Simulation summary

hybrid DFT (HSE06) predicts that LuPt2Al (Fm-3m, cubic) (using the ScPt2Al cell parameters) has a computed E_gap of 0.00 eV.
HISS gives Ag5Au2 (I4/mmm, tetragonal) a computed E_gap of 0.00 eV.
Measurements on Ga2PAs (alloy, F-43m) find a band gap of 2.0 eV (300 K). evGW0@r²SCAN gives Ga2PAs (Cm, monoclinic) a computed E_gap of 2.13 eV.
MGGAC gives MnFe4Pd2Ni (P4/mmm, tetragonal) a computed E_gap of 0.00 eV.